Calculated properties

The (0001) face of hcp Zn (7.4 Å film) was studied in PBEsol (remark: doubtful: it includes the strain energy of another functional's geometry), where its E_surf equals 0.6 J/m². As measured, it has a surface energy of 0.575 J/m² (hcp, single crystal, (0001) face, cleavage).

Within MACE-MPA-0 (machine-learned potential), HfSn2GeO8 in P2/m is found to have an average volume per atom of 12 Å3/atom.

Within PBE, YTe in P63/mmc is found to have an average volume per atom of 30 Å3/atom. When YTe (Fm-3m) is measured, the volume is 28.30 Å³/atom (diffraction).

A neutral Si vacancy (V_Si) (site 2 of 4) in Si3C2Ge in Pmm2, no. 25 (24-atom cell) was studied in WC, where its DOS near EF (about ±0.4 eV) equals 0.185 states/eV per atom.

The (10-10) face of wurtzite InP (14.6 Å film) was studied in PBE, where its E_surf equals 0.5 J/m². Experiment gives InP (F-43m) a surface energy of 0.86 J/m² ((110) face, fracture surface energy).

Within PBE, the (100) face of GaSn in I-4m2, no. 119 (8.3 Å film) is found to have a DOS near EF (about ±0.2 eV) of 0.691 states/eV per atom.

A sheet of Bi2Se3 was studied in PBE+D3(BJ), where its ionization potential equals 5.9 eV.

A sheet of GeSb2SeTe3 in R3m (2 layers) was studied in LDA, where its cleaving energy equals 0.4 J/m².